formula; symmetry; functional; remark; result; measured
Zr4Pt2NiPd; Pm; r²SCAN; -; "ρ 10.32 g/cc; average nearest-neighbor distance 2.739 Å; lattice constant a 5.393 Å; b lattice parameter 4.305 Å; lattice constant c 6.377 Å; lattice parameter β (conventional cell) 90.04 degrees"; -
GeScBiTe4; I-4m2; r²SCAN; -; "ρ 6.249 g/cc; average nearest-neighbor distance 2.940 Å; lattice constant a 6.069 Å; lattice constant c 12.08 Å; mean Sc–neighbor distance (6 nearest neighbors) 2.998 Å; mean Bi–neighbor distance (6 nearest neighbors) 3.062 Å"; -
Au4C6Se3S3; P1; GGA-PBEsol; -; "ρ 6.802 g/cc; average nearest-neighbor distance 1.814 Å; lattice constant a 4.414 Å; b lattice parameter 8.469 Å; lattice constant c 9.000 Å; avg. NN distance (S) 1.775 Å"; -
Ti4MoWSe2Te10; Cm; r2SCAN+rVV10; -; "ρ 6.739 g/cc; average nearest-neighbor distance 2.652 Å; lattice constant a 13.88 Å; b lattice parameter 10.91 Å; lattice constant c 6.287 Å; lattice parameter β (conventional cell) 99.46 degrees"; -
CuCdHgAlSe4; I-4; r²SCAN; -; "ρ 5.942 g/cc; average nearest-neighbor distance 2.474 Å; lattice constant a 5.899 Å; lattice constant c 11.56 Å; mean Hg–neighbor distance (4 nearest neighbors) 2.697 Å; mean Cd–neighbor distance (4 nearest neighbors) 2.656 Å"; -
MoW2Pt6Cu3; Cmmm; r²SCAN; -; "ρ 17.61 g/cc; average nearest-neighbor distance 2.687 Å; lattice constant a 3.922 Å; b lattice parameter 11.74 Å; lattice constant c 7.470 Å; mean W–neighbor distance (12 nearest neighbors) 2.751 Å"; -
Sr2Ca2MgIn3; R3m; r²SCAN; -; "ρ 4.138 g/cc; average nearest-neighbor distance 3.396 Å; lattice constant a 5.614 Å; lattice constant c 27.53 Å; mean Sr–neighbor distance (8 nearest neighbors) 3.441 Å; mean Ca–neighbor distance (8 nearest neighbors) 3.441 Å"; -
Sc2TaV5Ru8; I4/mmm; r²SCAN; -; "ρ 9.701 g/cc; average nearest-neighbor distance 2.627 Å; lattice constant a 6.107 Å; lattice constant c 12.25 Å; mean V–neighbor distance (8 nearest neighbors) 2.640 Å; mean Ta–neighbor distance (8 nearest neighbors) 2.647 Å"; -
rhombohedral LaCrO3; -; r²SCAN; not the ground state; "ρ 6.714 g/cc; average nearest-neighbor distance 2.067 Å; lattice constant a 5.552 Å; lattice constant c 13.28 Å; mean Cr–neighbor distance (6 nearest neighbors) 1.983 Å"; "a = 5.53, c = 13.354 Å (diffraction); LaCrO3 (perovskite, Pnma): density 6.74 g/cm³"
Ru2Pt2CuAgAl12; I4mm; r²SCAN; -; "ρ 5.817 g/cc; average nearest-neighbor distance 2.513 Å; lattice constant a 6.020 Å; lattice constant c 17.13 Å; mean Cu–neighbor distance (10 nearest neighbors) 2.606 Å; mean Ag–neighbor distance (10 nearest neighbors) 2.670 Å"; -
CsRbAu2S4; P4/m; HSE; -; "ρ 5.349 g/cc; average nearest-neighbor distance 2.655 Å; lattice constant a 8.035 Å; lattice constant c 3.560 Å; mean Rb–neighbor distance (14 nearest neighbors) 3.676 Å; mean Cs–neighbor distance (14 nearest neighbors) 3.746 Å"; -
Mn4CoNiAl2; P-4m2; GGA-PBEsol; doubtful; "ρ 7.128 g/cc; average nearest-neighbor distance 2.450 Å; mean Co–neighbor distance (8 nearest neighbors) 2.449 Å; mean Ni–neighbor distance (8 nearest neighbors) 2.462 Å"; -
InGaCrAlO6; R3; GGA-PBEsol; -; "ρ 5.970 g/cc; average nearest-neighbor distance 1.941 Å; lattice constant a 5.080 Å; lattice constant c 13.42 Å; mean In–neighbor distance (6 nearest neighbors) 2.188 Å; mean Ga–neighbor distance (6 nearest neighbors) 2.018 Å"; -
BePbSb2; I-42d; r²SCAN; -; "ρ 6.488 g/cc; average nearest-neighbor distance 2.580 Å; lattice constant a 6.159 Å; lattice constant c 12.41 Å; mean Pb–neighbor distance (4 nearest neighbors) 2.918 Å"; -
YLu5Al2N2; I4/mmm; r²SCAN; -; "ρ 8.655 g/cc; average nearest-neighbor distance 2.508 Å; lattice constant a 6.545 Å; lattice constant c 9.368 Å; mean Y–neighbor distance (2 nearest neighbors) 2.388 Å; mean Lu–neighbor distance (2 nearest neighbors) 2.311 Å"; -
AgZnHgGaS2Se2; Cm; GGA-PBEsol; -; "ρ 5.949 g/cc; average nearest-neighbor distance 2.381 Å; lattice constant a 14.95 Å; b lattice parameter 3.981 Å; lattice constant c 7.073 Å; lattice parameter β (conventional cell) 118.0 degrees"; -
La3SeO3; R-3; HSE; -; "ρ 5.940 g/cc; average nearest-neighbor distance 2.506 Å; lattice constant a 7.029 Å; lattice constant c 21.32 Å; mean Se–neighbor distance (6 nearest neighbors) 3.113 Å"; -
PdPt7Zn3; Cm; r²SCAN; -; "ρ 16.96 g/cc; average nearest-neighbor distance 2.704 Å; lattice constant a 8.767 Å; b lattice parameter 3.845 Å; lattice constant c 10.09 Å; lattice parameter β (conventional cell) 106.1 degrees"; -
Pt5Se2S2; Pc; r²SCAN; -; "ρ 12.39 g/cc; average nearest-neighbor distance 2.376 Å; lattice constant a 6.517 Å; b lattice parameter 4.571 Å; lattice constant c 11.00 Å; lattice parameter β (conventional cell) 101.6 degrees"; -
Mn4Co8ZnIn3; Pm-3m; GGA-PBEsol; -; "ρ 9.286 g/cc; average nearest-neighbor distance 2.469 Å; lattice constant a 5.818 Å; mean Zn–neighbor distance (8 nearest neighbors) 2.418 Å; mean In–neighbor distance (8 nearest neighbors) 2.554 Å"; -
MnAgIn2S4; I-42m; GGA-PBEsol; -; "ρ 4.606 g/cc; average nearest-neighbor distance 2.407 Å; lattice constant a 5.779 Å; lattice constant c 11.24 Å; mean S–neighbor distance (4 nearest neighbors) 2.483 Å"; -
Zr3TiS4Se4; Cm; r2SCAN+D3(BJ); -; "ρ 4.503 g/cc; average nearest-neighbor distance 2.552 Å; lattice constant a 25.01 Å; b lattice parameter 3.671 Å; lattice constant c 6.356 Å; lattice parameter β (conventional cell) 104.6 degrees"; -
ZnHg7Se2Te4S2; P1; GGA-PBEsol; -; "ρ 7.715 g/cc; average nearest-neighbor distance 2.560 Å; lattice constant a 8.384 Å; b lattice parameter 8.431 Å; lattice constant c 8.632 Å; mean Zn–neighbor distance (4 nearest neighbors) 2.487 Å"; -
Lu2Rh5B4; Fmmm; r²SCAN; -; "ρ 10.39 g/cc; average nearest-neighbor distance 2.268 Å; lattice constant a 5.389 Å; b lattice parameter 9.548 Å; lattice constant c 11.27 Å; mean Lu–neighbor distance (21 nearest neighbors) 3.150 Å"; -
Zr2MoW3O16; P1; r²SCAN; -; "ρ 6.311 g/cc; average nearest-neighbor distance 1.842 Å; lattice constant a 7.016 Å; b lattice parameter 7.024 Å; lattice constant c 7.491 Å; mean Mo–neighbor distance (5 nearest neighbors) 1.882 Å"; -
Zr3TiTe12; Cm; r2SCAN+D3(BJ); -; "ρ 6.658 g/cc; average nearest-neighbor distance 2.861 Å; lattice constant a 11.77 Å; b lattice parameter 7.801 Å; lattice constant c 11.03 Å; lattice parameter β (conventional cell) 114.1 degrees"; -
Sr2PbSn3Se9; C2; GGA-PBEsol; -; "ρ 5.243 g/cc; average nearest-neighbor distance 2.798 Å; lattice constant a 12.35 Å; b lattice parameter 10.08 Å; lattice constant c 7.792 Å; lattice parameter β (conventional cell) 108.8 degrees"; -
Tl3AsO4; P6_3; HSE; -; "ρ 6.580 g/cc; average nearest-neighbor distance 2.003 Å; lattice constant a 9.113 Å; lattice constant c 5.278 Å; mean As–neighbor distance (4 nearest neighbors) 1.701 Å"; a = 8.526, c = 5.238 Å (single crystal, 298 K, single-crystal X-ray diffraction)
CaBiO2Br; P21/m; GGA-PBEsol; -; "ρ 6.202 g/cc; average nearest-neighbor distance 2.463 Å; mean Br–neighbor distance (22 nearest neighbors) 3.685 Å"; -
Sn2SeS; Pm; rev-vdW-DF2; -; "ρ 5.634 g/cc; average nearest-neighbor distance 2.684 Å; mean Se–neighbor distance (5 nearest neighbors) 2.935 Å; mean S–neighbor distance (5 nearest neighbors) 2.922 Å"; -
Al3GaN3P; Pm; r²SCAN; -; "ρ 3.661 g/cc; average nearest-neighbor distance 1.957 Å; lattice constant a 5.363 Å; b lattice parameter 3.297 Å; lattice constant c 5.738 Å; lattice parameter β (conventional cell) 90.07 degrees"; -
MgCd2ZnS3Te; Pm; GGA-PBEsol; -; "ρ 4.499 g/cc; average nearest-neighbor distance 2.438 Å; lattice constant a 6.705 Å; b lattice parameter 4.159 Å; lattice constant c 7.125 Å; lattice parameter β (conventional cell) 90.74 degrees"; -